Calculated properties

rhombohedral Au3In2 (space group R-3m, no. 166)
functional: r²SCAN
volume per atom: 22.3 Å^3/atom

trigonal Pt3S2Se2Te2 (space group P3m1, no. 156), -1.5% axial strain in the [11-20] direction
functional: r2SCAN+rVV10
volume per atom: 21.8 Å^3/atom

monoclinic C7H3F2N (space group P21/m, no. 11)
functional: r2SCAN+D3(BJ)-ATM
volume per atom: 11.4 Å^3/atom
measured: volume = 11.80 Å³/atom (172 K, diffraction)

monoclinic C6Cl4S4 (space group P21/c, no. 14)
functional: r2SCAN+D3(BJ)
volume per atom: 19.9 Å^3/atom

monoclinic Mg3Pt2Ga4 (space group C2/m, no. 12)
functional: PET-OMat-S (machine-learned potential)
volume per atom: 17.3 Å^3/atom

orthorhombic Lu2SSe2 (space group Immm, no. 71), -2% axial strain in the [001] direction
functional: r²SCAN
volume per atom: 25.6 Å^3/atom

Y3InS6 (space group Cmc21), -0.75% uniaxial strain along [100]
functional: r²SCAN
volume per atom: 23.5 Å^3/atom

trigonal In3AlN3Sb (space group P3m1, no. 156)
functional: r²SCAN
volume per atom: 18.3 Å^3/atom